First-principles data

GaAl₂N₃ (No. 139), ε_biax = +0.8% in the (001) plane | PBEsol | computed band gap 2.6 eV [experimental value: GaAl2N3 (alloy, P63mc): band gap = 4.87 eV (film, optical transmittance and reflectance)]
ZrHf2S2Se4 (C2/m) | HSE06 | computed band gap 1.2 eV
Sr₂TiSnO₆ (No. 12) | r2SCAN | computed band gap 3.6 eV
Sn₆STe₅ (No. 164), constrained to the Pb₆STe₅ lattice | optB86b-vdW (remark: doubtful: the gap is so narrow that the bands may be crossed or inverted) | computed band gap 0.1 eV
pyrite-type SiO2 (Pa-3) | HSE06 | computed band gap 6.6 eV [experimental value: SiO2 (α-quartz, P3121): band gap = 8.9 eV]
TiMoS₂Se₂ (No. 187) | HSE06 | computed band gap 0.0 eV
MnCo₃ (No. 166) | HSE06 | computed band gap 0.0 eV
VWCo₂Sb₂ (No. 115) | r2SCAN | computed band gap 0.0 eV
Cu₂SiSe₂Te (No. 44) | HSE06 | computed band gap 0.9 eV
KYTe₂ (No. 164) | sX-LDA | computed band gap 1.7 eV
WHf3Se8 (P-6m2), on the lattice of WHf3S8 | rSCAN | computed band gap 0.0 eV
Ta3PdZn2 (P4/mmm) | HSE06 | computed band gap 0.0 eV
NSe₂O (No. 2), under an applied pressure of 1 GPa | r2SCAN+rVV10 | computed band gap 0.9 eV
Co₃Si (No. 194), uniaxial [0001] strain of +1.2% | PBEsol | computed band gap 0.0 eV [experimental value: unstrained Co3Si (phase not stated): band gap = 0 eV (metallic, no gap)]
CdHgZn₂S₄ (No. 8) | GW (G₀W₀@HSE06) | computed band gap 2.3 eV
Nb₂P₃ (No. 187) | HISS+SOC | computed band gap 0.0 eV